First-principles data

Formula & Symmetry & Case & Theory & Remark & Result & lab value \\
\hline
Sc2YAlO6 & Cm & neutral Al-on-Sc antisite (site 2 of 2), 30-atom cell, from the pure elements & DFT (PBEsol) & - & ΔE$_{f}$ 1.73 eV & - \\
(101) BaRu$_{2}$P$_{2}$ surface & No. 139 & 7.6 Å film & DFT (PBE) & - & workfunction 4.25 eV & - \\
Cd$_{3}$WN$_{4}$ & No. 31 & - & DFT (PBEsol) & - & calculated VBM–CBM gap 1.18 eV & - \\
(010) ordered Cd$_{0.75}$Zn$_{0.25}$S$_{0.25}$Se$_{0.75}$ surface & No. 8 & 8.3 Å film & DFT (PBEsol) & - & surface energy γ 0.28 J/m^2 & - \\
Co3Ni3Sn4S4 & Cm & - & DFT-LDA & - & density of states N(E) averaged over approximately E$_{F}$ ± 0.4 eV 0.638 states/eV per atom & - \\
WSiC2 & P63mc & Bi substituting for Si, 25% Bi & rSCAN & - & density of states N(E) averaged over approximately E$_{F}$ ± 0.4 eV 0.313 states/eV per atom & - \\
TiNbGe$_{4}$ & No. 22 & - & DFT (PBEsol) & - & mean atomic volume 15.7 Å3/atom & - \\
(11$\bar{2}$0) CrMo$_{3}$C$_{2}$N$_{2}$ surface & No. 164 & 4.2 Å film & DFT (PBEsol) & - & magnetic moment 0.07 μ_B/atom & - \\
In$_{2}$SbBi & No. 11 & - & DFT (PBEsol) & - & lattice parameter along the a axis 4.863 Å; lattice parameter b 4.819 Å; c 9.644 Å; calculated density 8.235 g cm⁻³; avg. NN distance r$_{NN}$ 3.026 Å; ∠(a, c) of the conventional cell 90.00 deg & - \\
BAlP2 & P-4m2 & Hg substituting for Al, 1 in 8 & PBEsol+D3(BJ) & doubtful: it includes the strain energy of another functional's geometry & substitution energy E$_{sub}$ 1.79 eV & - \\
K$_{2}$TaSbO$_{6}$ & No. 123 & - & HSE06@PBE & - & calculated widest gap in the density of states around E$_{F}$ 2.418 eV; calculated energy gap between occupied and unoccupied states 2.418 eV & - \\
(110) bcc Mo surface & - & 6.6 Å film & r2SCAN+D3(BJ)-ATM & - & workfunction 4.72 eV & work function = 4.95 eV ((110) face) \\
(010) SnGe$_{2}$SeTe$_{2}$ surface & No. 8 & 4.2 Å film & r2SCAN meta-GGA & doubtful: it includes the strain energy of another functional's geometry & surface energy γ 0.17 J/m^2 & - \\
(100) GaPO$_{4}$ surface & No. 82 & 9.9 Å film & PBE0@PBE & - & ionisation energy 10.27 eV & - \\
(100) WCu surface & No. 129 & 6.4 Å film & DFT (PBEsol) & - & calculated VBM–CBM gap 0.00 eV & - \\
Ba$_{2}$SrPt$_{3}$Sb$_{3}$ & No. 155 & - & PET-MAD-S 1.6 (machine-learned potential) & - & mean atomic volume 29.0 Å3/atom & - \\
Cs2HfCl6 & Fm-3m & (111) surface, 17.8 Å film & DFT (PBEsol) & - & ionisation energy 6.81 eV & - \\
ZrTiCl8 & P2 & - & PBE+D3(BJ) & - & ΔE$_{mix}$ vs. P2/c ZrCl$_{4}$ and P2/c TiCl$_{4}$ 1.746 meV/atom & - \\
(010) monoclinic ZrO$_{2}$ surface & No. 14 & 10.4 Å film & PBE0@PBE & - & ionisation energy 5.16 eV & - \\
ordered CdS$_{0.2}$Te$_{0.8}$ & No. 8 & - & r2SCAN meta-GGA & - & lattice parameter along the a axis 7.864 Å; lattice parameter b 4.549 Å; c 18.73 Å; calculated density 5.529 g cm⁻³; avg. NN distance r$_{NN}$ 2.748 Å; mean S–neighbor distance (4 nearest neighbors) 2.658 Å & - \\
K$_{2}$HgO$_{2}$ & No. 139 & - & HSE06@PBE & - & calculated smallest valence-to-conduction band gap at the same k-point 3.792 eV & - \\
InGa$_{2}$PAs$_{2}$ & No. 156 & Cd$_\text{Ga}$ defect (next to 1 As and 3 P), 1 in 8 & r2SCAN meta-GGA & - & calculated widest gap in the density of states around E$_{F}$ 0.594 eV; calculated energy gap between occupied and unoccupied states 0.000 eV & - \\
(11$\bar{2}$0) CdPb surface & No. 166 & 6.8 Å film & DFT-LDA & doubtful: it includes the strain energy of another functional's geometry & surface energy γ 0.42 J/m^2 & - \\
Si2GeSn & P-4m2 & neutral Sn interstitial, under +2% of biaxial strain in the (001) plane, 32-atom cell, from the pure elements & PET-OMAD-S (machine-learned potential) & - & ΔE$_{f}$ 2.52 eV & - \\